S<sub>4</sub>Sc<sub>2</sub>Zn thiospinel was studied in r2SCAN meta-GGA, where its a-axis length equals 10.491 angstrom. In the lab, it shows a = 10.483 Å (spinel).

cubic BaSnO3 [Pm-3m] was studied in optB86b-vdW, where its a-axis length equals 4.143 angstrom. Measurements on it find a = 4.117 Å (cubic).

chalcopyrite silver aluminium selenide was studied in RPBE, where its a-axis length equals 6.126 angstrom and its length of lattice vector c equals 11.204 angstrom. Experimentally, it has a = 5.968, c = 10.77 Å (chalcopyrite, 298 K).

BaIn<sub>2</sub>O<sub>4</sub> [P2<sub>1</sub>/c] was studied in SCAN, where its a-axis length equals 10.404 angstrom, its cell length b equals 5.839 angstrom, its length of lattice vector c equals 14.456 angstrom and its lattice parameter β equals 110.06 deg.

marcasite-type chromium diantimonide was studied in rVV10, where its a-axis length equals 6.066 angstrom, its cell length b equals 6.967 angstrom and its length of lattice vector c equals 3.374 angstrom. In experiments on it, a = 6.025, b = 6.871 Å (marcasite, X-ray diffraction, on the paper's own axes).

Within vdW-DF2, CsDyTe<sub>3</sub>Zn [Cmcm] is found to have an a-axis length of 4.578 angstrom, a cell length b of 17.235 angstrom and a length of lattice vector c of 12.055 angstrom. In experiments on it, a = 4.384, b = 16.709, c = 11.619 Å (153 K, diffraction, on the paper's own axes).

Within DFT (PBE), Bi2MoO6 [P21/c] is found to have an a-axis length of 17.524 angstrom, a cell length b of 22.873 angstrom, a length of lattice vector c of 5.668 angstrom and a lattice parameter β of 90.55 deg.

orthorhombic silicon disulfide [Ibam] was studied in BEEF-vdW, where its a-axis length equals 5.753 angstrom, its cell length b equals 10.473 angstrom and its length of lattice vector c equals 5.578 angstrom. As measured, SiS2 (Ibam) has a = 5.564 Å (structure determination, on the paper's own axes).

Within B3LYP, hematite (iron(III) oxide) is found to have an a-axis length of 5.061 angstrom and a length of lattice vector c of 13.902 angstrom. In the lab, it shows a = 5.034, c = 13.749 Å (hematite (alpha)).

potassium disilicate (K<sub>2</sub>Si<sub>2</sub>O<sub>5</sub>) [Cc] was studied in revTPSS, where its a-axis length equals 16.730 angstrom, its cell length b equals 11.338 angstrom, its length of lattice vector c equals 10.071 angstrom and its lattice parameter β equals 116.66 deg.

ilmenite nickel(II) titanate was studied in HSE06 hybrid DFT, where its a-axis length equals 5.022 angstrom and its length of lattice vector c equals 13.788 angstrom. When it is measured, a = 5.028, c = 13.812 Å (powder, X-ray diffraction).

Within B3LYP, Cu<sub>2</sub>La [P6/mmm] is found to have an a-axis length of 4.411 angstrom and a length of lattice vector c of 3.936 angstrom. Experiment gives it a = 4.346, c = 3.807 Å (AlB2 type, X-ray powder diffraction).

Au<sub>2</sub>Ho [I4/mmm] was studied in AM05, where its a-axis length equals 3.659 angstrom and its length of lattice vector c equals 8.894 angstrom. In experiments on Au2Ho (I4/mmm), a = 3.676, c = 8.934 Å (CaC2 type).

CuSiO3·H2O [R-3] was studied in r2SCAN+D3, where its a-axis length equals 14.529 angstrom and its length of lattice vector c equals 7.729 angstrom. Experimentally, it has a = 14.61, c = 7.8 Å (dioptase (phenacite type), 298 K, X-ray diffraction).

Co2FeGa [Fm-3m] was studied in RPBE, where its a-axis length equals 5.772 angstrom. Measurements on Co2FeGa (Fm-3m) find a = 5.741 Å (polycrystal, 295 K, powder X-ray diffraction).

antifluorite potassium selenide was studied in r2SCAN meta-GGA, where its a-axis length equals 7.676 angstrom. As measured, K2Se (Fm-3m) has a = 7.68 Å (fluorite, X-ray diffraction).

Heusler GaNi<sub>2</sub>Ti was studied in RPBE, where its a-axis length equals 5.946 angstrom. In experiments on GaNi2Ti (Fm-3m), a = 5.88 Å (diffraction).

Within vdW-DF2, scheelite-type lead(II) molybdate is found to have an a-axis length of 5.589 angstrom and a length of lattice vector c of 12.519 angstrom. In the lab, it shows a = 5.42, c = 12.1 Å (wulfenite).

Within r2SCAN+D4, hexagonal chromium monohydride is found to have an a-axis length of 2.802 angstrom and a length of lattice vector c of 4.519 angstrom. Measurements on it find a = 2.727 Å (hcp).

BiP<sub>2</sub>S<sub>7</sub>Tl<sub>2</sub> [C2/c] was studied in optB86b-vdW, where its a-axis length equals 23.084 angstrom, its cell length b equals 6.698 angstrom, its length of lattice vector c equals 18.432 angstrom and its lattice parameter β equals 121.08 deg.

Within vdW-DF-cx, B<sub>3</sub>Cd<sub>4</sub>GdO<sub>10</sub> [Cm] is found to have an a-axis length of 7.919 angstrom, a cell length b of 15.683 angstrom, a length of lattice vector c of 3.521 angstrom and a lattice parameter β of 99.81 deg.

orthorhombic silver niobium oxide [Pbcm] was studied in PBE+D3, where its a-axis length equals 5.578 angstrom, its cell length b equals 5.648 angstrom and its length of lattice vector c equals 15.584 angstrom. Experiment gives it a = 5.547, b = 5.604, c = 15.642 Å (polycrystal, 295 K, on the paper's own axes).

Within optB86b-vdW, Mo5Ge3 [P63/mcm] is found to have an a-axis length of 7.415 angstrom and a length of lattice vector c of 5.115 angstrom.

Within revTPSS, hexagonal close-packed ruthenium metal is found to have an a-axis length of 2.694 angstrom and a length of lattice vector c of 4.254 angstrom. Experiment gives Ru (P63/mmc) a = 2.704, c = 4.281 Å (hcp).